[PET-OMat-S (machine-learned potential)] HfZrN₂ in Pmmn: volume = 11.9 Å³ per atom
[r²SCAN] LuMnRuGe₂ in I-4m2: volume = 16.9 Å³ per atom
[MACE-MPA-0 (machine-learned potential)] Ba₆Ni₅O₁₅ in R32, at 3 GPa: volume = 14.0 Å³ per atom
[r²SCAN] Mg₅ZnSSe₅ in R3: volume = 25.0 Å³ per atom
[HSE] Hf₃ZrNi₄Ga₂Sb₂ in C2, under uniaxial strain of +1.2% in the [001] direction: volume = 17.7 Å³ per atom
[GGA-PBEsol] In₆N₂P₃As in P3m1: volume = 22.3 Å³ per atom
[r2SCAN+D3(BJ)] Bi₆Se₄S₂Te₃ in Cm: volume = 30.2 Å³ per atom
[MACE-MPA-0 (machine-learned potential)] Ta5Al in C2/m: volume = 17.8 Å³ per atom
[PET-MAD-S 1.6 (machine-learned potential)] N-niobium pentoxide in C2/m, -3.6% (001) biaxial strain: volume = 13.2 Å³ per atom; vs measured: unstrained Nb2O5 (C2/c): volume = 11.91 Å³/atom (diffraction)
[GGA-PBEsol] Sn₃Ge₂Si₇ in P3m1: volume = 23.8 Å³ per atom
[r²SCAN] SrMgSn₂Se₄ in Cmmm: volume = 26.4 Å³ per atom
[GGA-PBEsol] Ag5Al4 in P-1: volume = 16.1 Å³ per atom
[HSE] Si₂CN₄ in Aea2, under uniaxial strain of +0.5% in the [010] direction: volume = 13.2 Å³ per atom
[r²SCAN] yttrium monotelluride in P6₃/mmc: volume = 29.4 Å³ per atom; vs measured: YTe (Fm-3m): volume = 28.30 Å³/atom (diffraction)
[PET-MAD-S 1.6 (machine-learned potential)] HfTi7O16 in P1: volume = 11.0 Å³ per atom
[GGA-PBEsol] Fe₆PtNi in Fm-3m, +0.75% (110) biaxial strain: volume = 11.8 Å³ per atom